Calculated properties

Within PBEsol with the coupling to phonons, ThPd2 (space group I4/mmm) is found to have a Sommerfeld coefficient γ of 3.31 mJ/(mol K²).
Within DFT-PBE, Th2PaPt4 (space group I-42d) is found to have a net moment of 0.0 μB per atom.
Within DFT (r2SCAN), Ba2MoO6Pb (space group No. 146) is found to have an energy of formation of -2.4 eV per atom.
CaInI3 (space group Cmcm) was studied in DD-RSH-CAM with spin-orbit coupling, where its theoretical band gap equals 4.0 eV.
HfSnN2 (space group P4/nmm) was studied in hybrid DFT (HSE06), where its volume equals 15 Å³ per atom.
η-MgZn2 (space group No. 194) was studied in DFT (r2SCAN), where its energy of formation equals -0.2 eV per atom. Measurements on it find a formation enthalpy of -41.4 kJ/mol (298 K, acid solution calorimetry).
Within DFT (r2SCAN), Cl3Sc (space group No. 71) (remark: without LO-TO splitting) is found to have a top optical phonon of 333 cm⁻¹.
Within DFT-PBEsol, Al4Li4Si3 (space group No. 71) is found to have an energy of formation of -0.1 eV per atom.